Calculated properties

| Compound | Space group | Case | Method | Remark | Result | lab value |
|---|---|---|---|---|---|---|
| (001)-oriented Cd1 O2 Rb2 surface | Pbcn, No. 60 | 6.3 Å film | PBEsol | - | valence band maximum below the vacuum level 2.21 eV | - |
| 1T-platinum disulphide | - | - | r2SCAN+D3(BJ)-ATM+SOC | - | V/N 19.0 Å³/atom | volume = 18.26 Å³/atom (diffraction) |
| V4C2Si | Cmcm | Sb substituting for Si, 1 in 6 | r2SCAN | - | substitutional energy 2.10 eV | - |
| (100)-oriented Hg2 Se5 Zn3 surface | Imm2, No. 44 | 6.2 Å film | HISS | - | valence band maximum below the vacuum level 6.38 eV | - |
| Ni5 Pd1 Se4 Te4 | Imm2, No. 44 | - | r2SCAN | - | ΔH<sub>f</sub> -0.29 eV per atom | - |
| Ag3 Co3 Cu1 | R3m, No. 160 | - | r2SCAN | - | V/N 13.9 Å³/atom | - |
| (110)-oriented Cu3 Ni1 surface | P4/mmm, No. 123 | 5.3 Å film | HSE06 | - | work function φ 4.61 eV | - |
| N4 Ta2 Y1 | Cmcm, No. 63 | boron substitutional on nitrogen (next to 3 Ta and 2 Y), 1 in 24 | r2SCAN | - | density of states N(E) averaged over approximately E<sub>F</sub> ± 0.4 eV 0.060 states/eV per atom | - |
| Se1 Te3 Ti1 Zr1 | Pm, No. 6 | aluminum substitutional on titanium, 1 in 4 | PET-OMAD-S (machine-learned potential) | doubtful: it includes the strain energy of another functional's geometry | substitutional energy 1.63 eV | - |
| Ba2 In1 Zn1 | - | slab cut parallel to the (110) plane, about 14 Å thick, with Ca for the outermost Ba | HSE06 | - | work function φ 3.17 eV | - |
| Os1 P4 Ru1 | P2/m, No. 10 | manganese substitutional on ruthenium, 1 in 8 | r2SCAN | - | cell spin magnetic moment 1 μB; maximum local spin moment 1.292 μB | - |
| F1 H5 Rb2 Si1 | I4mm, No. 107 | neutral rubidium-site vacancy, 36-atom cell | AM05 | doubtful: the moment doesn't fit the electron count, so bands are partly filled on this k-mesh | theoretical largest energy gap near the Fermi level 2.891 eV; theoretical ε(lowest unoccupied) − ε(highest occupied) 0.000 eV | - |
| Cr1 N5 Ti2 Zr2 | I4mm, No. 107 | neutral zirconium-site vacancy (site 2 of 2), 50-atom cell | r2SCAN | not the ground state; doubtful | cell spin magnetic moment 14.83 μB | - |
| kesterite Cu2ZnGeS4 | I-4 | Ta substituting for Cu (site 1 of 2), 1 in 10 | r2SCAN | - | cell parameter a 5.343 angstrom; lattice parameter c 10.73 angstrom; mean dopant-site bond length (CN = 4) 2.332 angstrom; relative variation of the volume per atom 3.378 % | - |
| (100)-oriented Cd2 Te3 Zn1 surface | C2, No. 5 | 20.2 Å film | r2SCAN | - | EA 3.89 eV | - |
| Ga1 O8 V3 | Cm, No. 8 | - | LDA | doubtful: the moment doesn't fit the electron count, so bands are partly filled on this k-mesh | maximum local spin moment 0.783 μB | - |
| Al2 C3 Hf1 Ti4 | R3m, No. 160 | manganese substitutional on hafnium, 1 in 4 | r2SCAN | - | cell parameter a 3.086 angstrom; lattice parameter c 48.82 angstrom; mean dopant-site bond length (CN = 3) 2.075 angstrom; relative variation of the volume per atom -1.824 % | - |
| (010)-oriented Ag1 In1 Te3 Zn1 surface | Cm, No. 8 | 6.7 Å film | r2SCAN | - | surface energy σ 0.30 J/m2 | - |
| Mg2 Sc1 Sn3 | - | slab cut parallel to the (100) plane, about 9 Å thick ({110} on the underlying tetragonal axes) | HISS | - | theoretical VBM–CBM gap 0.00 eV | - |
| Al2 Cu2 Zn1 | Pmmn, No. 59 | - | PBEsol | without LO-TO splitting | highest Γ-point phonon frequency 343 cm-1 | - |
| Hf2Ta2NbC5 | I4/mmm | - | HISS | - | theoretical VBM–CBM gap 0.00 eV | - |
| Fe1 Pd7 | Fm-3m, No. 225 | nickel substitutional on iron, 1 in 4 | r2SCAN+rVV10 | doubtful: it includes the strain energy of another functional's geometry | substitutional energy 0.68 eV | - |
| (11-20)-oriented Mg1 O3 Zn2 surface | P-3m1, No. 164 | 9.0 Å film | HSE06 | - | valence band maximum below the vacuum level 5.82 eV | - |
| CsRbOsO4 | I-4 | - | SevenNet-0+D3(BJ) (machine-learned potential) | doubtful: it relaxed to a cell whose proportions differ from the given one's by over 8% | ΔH<sub>f</sub> -1.35 eV per atom | - |
| In2 Mg1 Rh3 | P4/mmm, No. 123 | - | PBEsol | - | theoretical VBM–CBM gap 0.00 eV | - |
| (111)-oriented L12 ScRh<sub>3</sub> surface | - | 9.0 Å film | r2SCAN | - | density of states N(E) averaged over approximately E<sub>F</sub> ± 0.2 eV 0.831 states/eV per atom | - |
| Cs2VBr6 | Fm-3m | - | r2SCAN+rVV10 | - | maximum local spin moment 1.208 μB | - |
| Al4 Ba2 Ga3 Mg1 | P-4m2, No. 115 | neutral gallium-site vacancy (5-fold site), 30-atom cell, from the pure elements | PET-OMat-S (machine-learned potential) | - | defect formation enthalpy ΔH<sub>f</sub> 1.67 eV | - |
| Co1 In1 Mg3 | P4/mmm, No. 123 | - | r2SCAN | - | density of states N(E) averaged over approximately E<sub>F</sub> ± 0.4 eV 0.492 states/eV per atom | - |
| Ga1 Pd1 Ru1 Zn1 | F-43m, No. 216 | - | r2SCAN+rVV10 | - | density of states N(E) averaged over approximately E<sub>F</sub> ± 0.4 eV 0.334 states/eV per atom | - |
| La1 P2 Rh2 | P3<sub>2</sub>21, No. 154 | neutral lanthanum-on-rhodium antisite defect (site 2 of 2), 30-atom cell, from the pure elements | HSE06 | doubtful: it includes the strain energy of another functional's geometry | defect formation enthalpy ΔH<sub>f</sub> 3.00 eV | - |
| RuRh2Pt6 | C2/m | neutral Ru vacancy, 36-atom cell, from the pure elements | r2SCAN | - | defect formation enthalpy ΔH<sub>f</sub> 0.44 eV | - |